With GGA-PBEsol, we obtain for ScGaO3 [R3c] (-1% uniaxial strain along [0001]) an electron band mass of 0.49 m₀.
Calculations on HfZr₃O₈ [P4̄m2, No. 115] (biaxial ε_∥ = +1.6%, (001) plane) with PW91 yield a volume of 11.8 Å^3/atom.
With GGA-PBE, we obtain for KAlMo₂O₈ (potassium aluminum molybdate) [P3̄m1, No. 164] (ε_biax = +2.4% in the (0001) plane, all other strains zero) a ΔE vs. the undeformed cell of 9.124 meV per atom and a mean biaxial stress (tension positive) of 3.801 GPa.
Calculations on rock-salt cadmium sulfide with GGA-PBEsol (remark: doubtful: the gap is so narrow that the bands may be crossed or inverted) yield a calculated bandgap energy of 0.13 eV. Measurements on CdS (P63mc) find a band gap of 2.4 eV (bulk).
With LDA, we obtain for HfZrNbN3 [I4mm] (+1% biaxial strain in the (110) plane) (remark: doubtful: the average over energy may be far from the value at the Fermi level itself, and can even change the other way) an electronic density of states near the Fermi level (within about 0.2 eV) of 0.324 states/eV per atom.
Calculations on InGaP₂ [Pmn2₁, No. 31] (+2% axial strain in the [100] direction) with MACE-MPA-0+D3(BJ) (machine-learned potential) yield a ΔE vs. the undeformed cell of 2.595 meV per atom and a uniaxial stress σ (positive in tension) of 1.789 GPa.
Calculations on TaRuIrCo [Pmmm] (-0.8% uniaxial strain along [100]) with WC yield an electronic density of states near the Fermi level (within about 0.2 eV) of 0.913 states/eV per atom and a Fermi-surface average of v_F of 3.740 10⁵ m/s.
With GGA-PBE, we obtain for Cd₂ZnS₃ [I4̄m2, No. 119] (biaxial ε_∥ = +1.5%, (001) plane) an a-axis lattice constant of 4.113 angstrom, a c of 17.08 angstrom, a ρ_calc of 4.441 g/cm^3, a mean nearest-neighbour distance of 2.477 angstrom, a minimum distance from Cd to its nearest neighbors of 2.553 angstrom and a distance from cadmium to the furthest atom in its first coordination sphere of 2.556 angstrom.
Calculations on Sr₂ZrTiO₆ [P4/mmm, No. 123] with r²SCAN yield a volume of 13.2 Å^3/atom.
Calculations on a two-dimensional structure of ScGe₂SbS₅ with TPSS (remark: doubtful) yield a CBM depth below vacuum of 5.59 eV.
Calculations on FeIr₃ [Pm3̄m, No. 221] with LDA (remark: not the ground state) yield a total magnetic moment per atom of 0.35 μB per atom.
Calculations on GaAlCO [P3m1, No. 156] (+2.4% axial strain in the [0001] direction) with LAK yield an electronic density of states near the Fermi level (within about 0.2 eV) of 0.051 states/eV per atom.
Calculations on HfZrO₄ (HZO) [Pc, No. 7] (at 16 GPa) with GGA-PBE (remark: doubtful) yield a harmonic mean of the directional hole effective masses of 1.457 m₀.
Calculations on MgZrO3 [Pm-3m] with TPSS (remark: doubtful) yield a harmonic mean of the directional hole effective masses of 1.573 m₀.
Calculations on rock-salt TaC [Fm-3m] (-1.6% biaxial strain in the (001) plane) with WC yield an electronic density of states near the Fermi level (within about 0.2 eV) of 0.313 states/eV per atom and a Fermi-surface average of v_F of 9.549 10⁵ m/s.
Calculations on InGa₇P₈ [P3m1, No. 156] (biaxial ε_∥ = +1%, (0001) plane) with LDA yield an electron band mass of 0.17 m₀.
Calculations on rutile NbO2 [P42/mnm] with GGA-PBE yield a formation energy of -2.57 eV per atom. As measured, it has a formation enthalpy of -797 kJ/mol, or -2.75 eV/atom (rutile type).
With SevenNet-0 (machine-learned potential), we obtain for TaNbHfN3 [Amm2] a volume of 11.4 Å^3/atom.
Calculations on GaAl₂P₃ [P3m1, No. 156] (in the unit cell of GaAl₂As₃) with PBE+D3(BJ) yield a calculated minimum direct band gap of 1.478 eV.
With MACE-MPA-0 (machine-learned potential), we obtain for BaPbSn₂O₆ [Pmm2, No. 25] an isotropic shear modulus μ (Hill approximation) of 73.35 GPa, a Young's modulus E in the Hill approximation of 182.6 GPa, an isotropic Poisson ratio (VRH) of 0.244, a longitudinal acoustic velocity (polycrystalline average) of 5.290 km s⁻¹, a S-wave velocity of the polycrystalline material of 3.077 km s⁻¹ and a Debye temperature from elastic wave velocities of 416.5 K.
With MACE-MPA-0 (machine-learned potential), we obtain for InGa2AlO6 [R3] an elastic stiffness coefficient c44 of 73.67 GPa, an isotropic Poisson ratio (VRH) of 0.300, a longitudinal acoustic velocity (polycrystalline average) of 7.002 km s⁻¹, a S-wave velocity of the polycrystalline material of 3.745 km s⁻¹ and a Debye temperature from elastic wave velocities of 571.5 K.
With PBE+U, we obtain for GdFe₆Ge₅Si [Cmcm, No. 63] a maximum local spin moment of 6.950 μB.
With SCAN, we obtain for Y₃Ga₂Al₃N₈ [Pm, No. 6] an electron band mass of 0.26 m₀.
Calculations on InScO₃ [P6₃/mmc, No. 194] (biaxial ε_∥ = +0.75%, (0001) plane) with GGA-PBEsol yield an a-axis lattice constant of 3.449 angstrom, a c of 12.43 angstrom, a ρ_calc of 5.389 g/cm^3, a mean nearest-neighbour distance of 2.083 angstrom, a minimum distance from Sc to its nearest neighbors of 1.991 angstrom and a distance from scandium to the furthest atom in its first coordination sphere of 2.101 angstrom.
With PBEsol+D3, we obtain for HgClI [P4̄m2, No. 115] (shear strain of +1.5% between the [100] and [001] directions) an electron band mass of 0.21 m₀.
Calculations on 1T-SnSe2 [P-3m1] with r2SCAN+rVV10 yield a calculated bandgap energy of 0.92 eV. In the lab, it shows a band gap of 1.0 eV.
Calculations on anti-CdI2-type tantalum hemicarbide (biaxial ε_∥ = -2%, (0001) plane) with GGA-PBE yield a volume of 13.5 Å^3/atom. Measurements on unstrained Ta2C (P-3m1) find a volume of 13.77 Å³/atom (293 K, diffraction).
Calculations on Mg₂PtZn [P4/mmm, No. 123] (in the unit cell of Li₂PtZn) with GGA-PBEsol (remark: doubtful) yield a Fermi-surface average of v_F of 8.929 10⁵ m/s.
With GGA-PBE, we obtain for Li2Zn2GaSb [Pm] (-2.4% biaxial strain in the (001) plane) an a-axis lattice constant of 7.535 angstrom, a b-axis lattice constant of 4.307 angstrom, a c of 9.904 angstrom, a ρ_calc of 5.210 g/cm^3, a mean nearest-neighbour distance of 2.602 angstrom and a minimum distance from Zn to its nearest neighbors of 2.461 angstrom.
With GGA-PBE, we obtain for zircon (ZrSiO₄) (remark: without LO-TO splitting) a highest-frequency Γ mode without LO–TO splitting of 971 cm-1. Measurements on it find a highest zone-centre phonon of 1008 cm⁻¹ (zircon, tetragonal, Raman spectroscopy).
With PET-MAD-S 1.6+D3(BJ) (machine-learned potential), we obtain for Sn₃MgO₄ [Amm2, No. 38] (biaxial ε_∥ = -0.8%, (001) plane) a ΔE vs. the undeformed cell of 1.346 meV per atom and a mean biaxial stress (tension positive) of -1.570 GPa.
With PET-MAD-S 1.6 (machine-learned potential), we obtain for TaW₆ [I4/mmm, No. 139] (biaxial ε_∥ = +0.75%, (001) plane) a ΔE vs. the undeformed cell of 2.239 meV per atom and a mean biaxial stress (tension positive) of 2.918 GPa.